Simulation summary

ordered MgSe0.8Te0.2 in I-4m2, (100) face, thickness t = 8.6 Å | rVV10 | IP: 5.60 eV
Zn7S4Se3 in R3m, As-on-Se substitution (site 1 of 3), substituted fraction x = 1/9 | optB88-vdW (remark: doubtful: it includes the strain energy of another functional's geometry) | substitution energy E_sub: 1.93 eV
TaMo in I4/mmm, (110) surface, 8.0 Å film | HSE06 (remark: doubtful: it includes the strain energy of another functional's geometry) | surface energy: 3.48 J/m^2
ZrCu2In in Fm-3m | r2SCAN+SOC | volume per atom: 16.3 Å^3/atom [measured: volume 16.15 Å³/atom (diffraction)]
HfZr2S2Se4 in Cm | r2SCAN+D3(BJ) (remark: doubtful) | conduction-band effective mass: 0.57 m₀
Rb3RhF6 in P-3m1 | SevenNet-0 (machine-learned potential) | bulk modulus B0: 13 GPa
NiAl2 in I4/mmm, Si-on-Al substitution (10-fold site), substituted fraction x = 1/20 | HSE06 | substitution energy E_sub: -0.04 eV
Rb2OsF2Br4 in C2/m, Ga-on-Os substitution, substituted fraction x = 1/4 | LDA+U | total spin moment per cell: 7 Bohr magnetons | maximum site-projected spin moment: 1.594 Bohr magnetons
MgCd4ZnS6 in Pm, neutral Cd vacancy (site 2 of 4), 24-atom cell | HSE06 | calculated largest Eg near the Fermi energy: 1.829 eV | calculated HOMO-LUMO gap: 0.000 eV | total spin moment per cell: 2 Bohr magnetons | maximum site-projected spin moment: 0.336 Bohr magnetons
Cr2Ta2C3 in P-1, W-on-Ta substitution, substituted fraction x = 1/10 | r2SCAN+SOC (remark: doubtful: it includes the strain energy of another functional's geometry) | substitution energy E_sub: 1.69 eV
Pb4Hf2Ti2SeO11 in P1, distant dopant pair | HSE06 | calculated largest Eg near the Fermi energy: 3.704 eV | calculated HOMO-LUMO gap: 3.704 eV
GaAlAsSb in P3m1 | r2SCAN | calculated HOMO-LUMO gap: 0.000 eV
SnPS3 in R-3 | HSEsol | calculated band gap: 2.05 eV
W2PtPd3 in Pmm2, (110) face, thickness t = 9.0 Å | HSE06 (remark: doubtful: it includes the strain energy of another functional's geometry) | surface energy: 2.10 J/m^2
Hf6PtIn2 in P-62m, neutral Hf-site vacancy (14-fold site), periodic cell with 27 atoms | PBEsol | N(E) within ~0.4 eV of EF: 0.963 states/eV per atom
In4AlN2As3 in P1, neutral O interstitial, 30-atom cell | HSE06 | N(E) within ~0.4 eV of EF: 0.055 states/eV per atom